Calculated properties

C2H12B2N2 (P21/c), at 2 GPa by HSE06+D3 => a-axis lattice constant 4.342 Å, b lattice parameter 6.485 Å, unit cell dimension c 9.428 Å, calculated density 1.212 g/cm^3, mean NN distance 1.110 Å, shortest H–neighbor distance in the first coordination shell 1.019 Å [expt.: C2H12B2N2 (P21/c): a = 4.576, b = 6.811 Å (single crystal, 100 K, single-crystal diffraction, on the paper's own axes)]
monoclinic TiRh2Al5 (Cm, No. 8), +1.6% [001] uniaxial strain by r2SCAN meta-GGA => a-axis lattice constant 18.24 Å, b lattice parameter 2.933 Å, unit cell dimension c 4.456 Å, calculated density 5.417 g/cm^3, mean NN distance 2.554 Å, shortest Ti–neighbor distance in the first coordination shell 2.698 Å